Computed values

We ran hybrid DFT (HSE06) on a thin (010)-oriented layer of MgCaO₂ (~9 Å thick, outermost Mg replaced by Cu) and found that its calculated band gap is 3.1 eV.

We ran r2SCAN+rVV10 on PdCs₂Te₂(100) (Immm, #71) (8.1 Å slab) and found that its calculated band gap is 0.3 eV.

When ε-W₂C is calculated with hybrid DFT (HSE06), the calculated band gap is 0.0 eV. When W2C (orthorhombic, Pbcn) is measured, the band gap is 0 eV (metallic, no gap).

We ran hybrid DFT (HSE06) on MgHgSe2 (I-42d) and found that its calculated band gap is 1.6 eV.

We ran hybrid DFT (HSE06) on a thin (001)-oriented layer of AuY₅Te₄ (~9 Å thick, indexed on the ordered crystal's axes, outermost Y replaced by Gd) and found that its calculated band gap is 0.0 eV.

We ran N12 on RuOs3P2O10 (C2/m) and found that its calculated band gap is 0.0 eV.

When the (010) surface of HgZn4SeTe4 (Cm) (8.6 Å film) is calculated with HISS, the calculated band gap is 2.6 eV.

When Pd₂IrMg₆(0001) (P-3m1, #164) (8.5 Å slab) is calculated with SCAN+rVV10, the calculated band gap is 0.0 eV.

We ran vdW-DF-cx on the (010) surface of MgCd4Se5 (Cm) (6.4 Å film) and found that its calculated band gap is 1.9 eV.

We ran BEEF-vdW on Ba3Ag2Zn4 (C2/m) and found that its calculated band gap is 0.0 eV.

When the (010) surface of SrMg5In2 (Immm) (8.7 Å film) is calculated with DFT (r2SCAN), the calculated band gap is 0.0 eV.

When RbAgZnS2 (Cmme) is calculated with HLE16, the calculated band gap is 3.4 eV. In the lab, RbAgZnS2 (alloy, I4/mmm) shows a band gap of 2.05 eV (UV-vis diffuse reflectance).

When Pt₈Ru(110) (I4/mmm, #139) (17.6 Å slab) is calculated with hybrid DFT (HSE06), the calculated band gap is 0.0 eV.

We ran HISS on a freestanding sheet of SnSb₃Te₆ (Cm, #8) (thickness of 2 layers) and found that its calculated band gap is 0.0 eV.

When Zn₄CdSe₄Te(11-20) (R3m, #160) (8.2 Å slab) is calculated with HISS+SOC, the calculated band gap is 2.7 eV.

When In₃Se₂(10-11) (R-3m, #166) (7.0 Å slab) is calculated with DFT (PBEsol), the calculated band gap is 0.0 eV.

When Al₃Pt₂Sr₂(100) (C2/m, #12) (9.7 Å slab) is calculated with hybrid DFT (HSE06), the calculated band gap is 0.0 eV.

We ran MVS on In₃AlBr₁₂ (C2, #5) and found that its calculated band gap is 4.0 eV.

When AuPdCa₂(110) (Fm-3m, #225) (7.5 Å slab) is calculated with hybrid DFT (HSE06), the calculated band gap is 0.0 eV.

We ran hybrid DFT (HSE06) on SnIn(001) (Pmmn, #59) (6.7 Å slab) and found that its calculated band gap is 0.0 eV. In the lab, bulk SnIn (phase not stated) shows a band gap of 0 eV (a metal, no gap).

We ran hybrid DFT (HSE06) on the (110) surface of Na4InBr5 (I4/m) (13.5 Å film) and found that its calculated band gap is 3.4 eV.

When CoSeS (P3m1, #156) is calculated with hybrid DFT (HSE06), the calculated band gap is 0.0 eV.

We ran HSEsol on Zr₃SiN(100) (Cmcm, #63) (5.1 Å slab) and found that its calculated band gap is 0.0 eV.

We ran hybrid DFT (HSE06) on Ba2Ca7 (P-31m) and found that its calculated band gap is 0.0 eV.